{"formula": "rock-salt CdTe", "sg": "Fm-3m", "xc": "DFT-PBE", "density of states within about 0.2 eV of the Fermi level [states/eV per atom]": 0.439, "mean Fermi velocity [10⁵ m/s]": 5.438, "energy relative to the wurtzite structure [meV/atom]": 177.5}
{"formula": "cubic NZr", "expt.": "NZr (Fm-3m): plasma energy 8.08 eV (film, Drude-Lorentz fit to a published dielectric function)", "xc": "DFT (LDA)", "density of states within about 0.2 eV of the Fermi level [states/eV per atom]": 0.326, "mean Fermi velocity [10⁵ m/s]": 10.37, "Drude plasma energy (mean over directions) [eV]": 8.913, "resistivity times mean free path, ρλ (mean over directions) [10⁻¹⁶ Ω m²]": 6.585}
{"formula": "Ba-I", "case": "at 6 GPa", "xc": "revTPSS", "density of states within about 0.2 eV of the Fermi level [states/eV per atom]": 1.183}
{"formula": "WMoGe", "sg": "R3m", "xc": "PW91", "density of states within about 0.2 eV of the Fermi level [states/eV per atom]": 0.561, "mean Fermi velocity [10⁵ m/s]": 3.561}
{"formula": "CSnTi2 MAX phase", "sg": "P63/mmc", "case": "+2% uniaxial strain along [0001]", "xc": "DFT-r2SCAN", "density of states within about 0.2 eV of the Fermi level [states/eV per atom]": 0.460, "energy relative to the unstrained cell [meV/atom]": 4.477, "uniaxial stress, positive in tension [GPa]": 4.714}
{"formula": "cubic TiMo intermetallic", "sg": "Pm-3m", "xc": "DFT-PBE", "density of states within about 0.2 eV of the Fermi level [states/eV per atom]": 1.804, "mean Fermi velocity [10⁵ m/s]": 4.031}
{"formula": "fluorite-type Al2Pt", "sg": "Fm-3m", "case": "+0.8% biaxial strain in the (110) plane", "xc": "DFT-PBE", "density of states within about 0.2 eV of the Fermi level [states/eV per atom]": 0.400, "mean Fermi velocity [10⁵ m/s]": 9.791, "energy relative to the unstrained cell [meV/atom]": 1.301, "mean in-plane stress, positive in tension [GPa]": 1.396}
{"formula": "tetragonal Ti2RuAl intermetallic", "sg": "P4/mmm", "case": "on the lattice of Ti2RuCu", "xc": "DFT (LDA)", "density of states within about 0.2 eV of the Fermi level [states/eV per atom]": 0.860, "mean Fermi velocity [10⁵ m/s]": 2.437}
{"formula": "PtGa", "sg": "P213", "xc": "DFT-PBE", "density of states within about 0.2 eV of the Fermi level [states/eV per atom]": 0.207}
{"formula": "ZrVWC2", "sg": "R3m", "xc": "DFT-PBE", "density of states within about 0.2 eV of the Fermi level [states/eV per atom]": 0.342}
{"formula": "α-Sn", "sg": "Fd-3m", "xc": "PW91", "density of states within about 0.2 eV of the Fermi level [states/eV per atom]": 0.065}
{"formula": "trigonal AsCHfZr", "sg": "P3m1", "xc": "WC", "density of states within about 0.2 eV of the Fermi level [states/eV per atom]": 0.654, "mean Fermi velocity [10⁵ m/s]": 3.041}